Computed values

orthorhombic silicon(IV) sulfide, substitutional lithium on the silicon site (Li_Si), 1 of 12 replaced by DD-PBE0 -> calculated widest gap in the density of states around EF 2.186 eV, calculated E_gap (HOMO-LUMO) 2.038 eV, net spin magnetic moment per cell 1 μ_B, largest local spin magnetic moment μ_spin 0.375 μ_B
α-PbO2-type tin(IV) oxide, substitutional palladium on the tin site (Pd_Sn), 1 of 8 replaced by HSE06 -> calculated widest gap in the density of states around EF 3.131 eV, calculated E_gap (HOMO-LUMO) 3.131 eV; vs experiment: SnO2 (Pbcn): band gap = 3.74 eV (film, optical transmission)
Hg3Zn2Te5 [Cm, no. 8], substitutional bismuth on the tellurium site (Bi_Te) (site 4 of 5), 1 of 15 replaced by HSE06 -> calculated widest gap in the density of states around EF 0.413 eV, calculated E_gap (HOMO-LUMO) 0.000 eV
Ga2Al2NP3 [Pm], As substituting for N (next to 2 Al and 2 Ga), 1 in 4 by HSE06 -> calculated widest gap in the density of states around EF 1.375 eV, calculated E_gap (HOMO-LUMO) 1.375 eV
BaSrCa2Sb2O [I4mm, no. 107] by DD-r2SCANH -> calculated widest gap in the density of states around EF 1.583 eV, calculated E_gap (HOMO-LUMO) 1.583 eV
In2GaAl3P6 [C2, no. 5] by evGW@r2SCAN -> calculated widest gap in the density of states around EF 2.217 eV, calculated E_gap (HOMO-LUMO) 2.217 eV
Ca2LaNbO6 [R3, no. 146] by vdW-DF -> calculated widest gap in the density of states around EF 3.788 eV, calculated E_gap (HOMO-LUMO) 3.788 eV
Cs2ThBrI5 [I4mm, no. 107], substitutional radium on the cesium site (Ra_Cs), 1 of 8 replaced by SCAN -> calculated widest gap in the density of states around EF 3.476 eV, calculated E_gap (HOMO-LUMO) 0.000 eV